DFT results

HSE06+D3(BJ) predicts that C₁₀H₈Br₂Fe (space group P2₁, monoclinic) has a V/N of 11.5 Å^3/atom. Experimentally, it has a volume of 11.53 Å³/atom (100 K, diffraction).
r2SCAN meta-GGA gives CaLaIrZn (space group Amm2, orthorhombic) (uniaxial ε_[001] = -2.25%, ε⊥ = 0) a DOS near EF (about ±0.2 eV) of 0.616 states/eV per atom, an average Fermi velocity of 3.799 10⁵ m/s, an E_strain of 3.244 meV atom⁻¹ and a uniaxial normal stress (compression negative) of -1.998 GPa.